Simulation summary

According to DFT-PBE, AgAl (P-3m1) (remark: doubtful) has a DOS within ~0.2 eV of EF of 0.252 states/eV per atom. At the hybrid DFT (HSE06) level, AlBAs2 (R3m) shows a calculated minimum direct band gap of 1.335 eV. According to HSE06@PBE, zinc-blende ZnSe (F-43m) (-0.8% biaxial strain in the (001) plane) has a calculated minimum direct band gap of 2.400 eV. Experimentally, unstrained ZnSe (F-43m) has a band gap of 2.6 eV (0 K). At the DFT (r2SCAN) level, TiW3Al2C2 (P3m1) shows a C33 of 349.5 GPa, a C44 of 153.8 GPa, a Poisson's ratio from the Hill-averaged bulk and shear moduli of 0.249, a speed of sound (longitudinal, polycrystalline) of 5.889 km/s, an aggregate shear-wave velocity VS of 3.402 km/s and a Debye temperature derived from elastic moduli of 475.4 K. According to hybrid DFT (HSE06), löllingite-type RuAs2 has a calculated minimum direct band gap of 1.417 eV. At the GLLB-SC level, MgO (-1.5% biaxial strain in the (001) plane, other dimensions held) shows a calculated band gap of 8.54 eV. When unstrained MgO (Fm-3m) is measured, the band gap is 7.7 eV (direct, optical). According to DFT-PBEsol, SrAlGeH (P3m1) (+1% biaxial strain in the (0001) plane) has a speed of sound (longitudinal, polycrystalline) of 5.007 km/s, an aggregate shear-wave velocity VS of 3.157 km/s and a Debye temperature derived from elastic moduli of 388.0 K. According to DFT-PBE, hcp Mg has a volume of 23.6 Å³/atom. Experiment gives it a volume of 23.24 Å³/atom (diffraction). At the PBEsol+D3(BJ) level, wurtzite GaN (P63mc) shows a volume of 11.7 Å³/atom. Experiment gives it a volume of 11.52 Å³/atom (diffraction). According to revPBE, θ-TaN (P-6m2) (remark: doubtful: it includes the strain energy of another functional's geometry) has a heat of formation of -1.20 eV atom⁻¹. Experimentally, TaN (hexagonal) has a formation enthalpy of -251 kJ/mol (298 K). At the DFT-PBEsol level, PtAuCu6 (Fm-3m) shows an incompressibility of 185 GPa. At the SevenNet-l3i5 (machine-learned potential) level, GaInSb2 (C222) shows a G_Hill of 16.22 GPa, an E_Hill of 43.68 GPa, a Poisson's ratio from the Hill-averaged bulk and shear moduli of 0.346, a speed of sound (longitudinal, polycrystalline) of 3.191 km/s, an aggregate shear-wave velocity VS of 1.548 km/s and a Debye temperature derived from elastic moduli of 174.3 K. At the DFT-PBE level, A15 Mo3Ge (Pm-3n) (remark: doubtful) shows a DOS within ~0.2 eV of EF of 0.516 states/eV per atom. According to DFT-PBEsol, Y2C (R-3m) (-1% biaxial strain in the (0001) plane) has an ε⊥ (normal to the (0001) plane) of 0.409 %. According to DFT-PBE, antifluorite Li2Se has a Poisson's ratio from the Hill-averaged bulk and shear moduli of 0.190, a speed of sound (longitudinal, polycrystalline) of 4.922 km/s, an aggregate shear-wave velocity VS of 3.046 km/s and a Debye temperature derived from elastic moduli of 381.1 K. At the SevenNet-l3i5 (machine-learned potential) level, SiGe (P-6m2) (-2.4% biaxial strain in the (10-10) plane) shows a strain energy Es of 10.99 meV atom⁻¹ and an average in-plane normal stress (+ tensile, − compressive) of -3.397 GPa.